When HfTiO4 in I-4m2 (biaxially strained by +2% in the (001) plane) is calculated with GW (G₀W₀@PBE), the theoretical VBM–CBM gap is 3.76 eV. Experimentally, HfTiO4 (orthorhombic, Pbcn) has an optical gap of 3.42 eV (film, annealed, indirect allowed transition, XPS Hf:Ti 0.38:0.62, optical absorption). We ran WC on Cs2LiGaI6 in P4/mmm and found that its formation enthalpy is -1.43 eV/atom. We ran GW (G₀W₀@PBE) on Ga3AlO6 in R3 and found that its theoretical VBM–CBM gap is 5.36 eV. As measured, Al0.5Ga1.5O3 (alloy, monoclinic beta, C2/m) has a band gap of 5.15 eV (film, XPS energy loss onset). When Nb2ZrO6 in Immm is calculated with DFT (PBEsol), the density of states N(E) averaged over approximately E_F ± 0.2 eV is 1.008 states/eV per atom.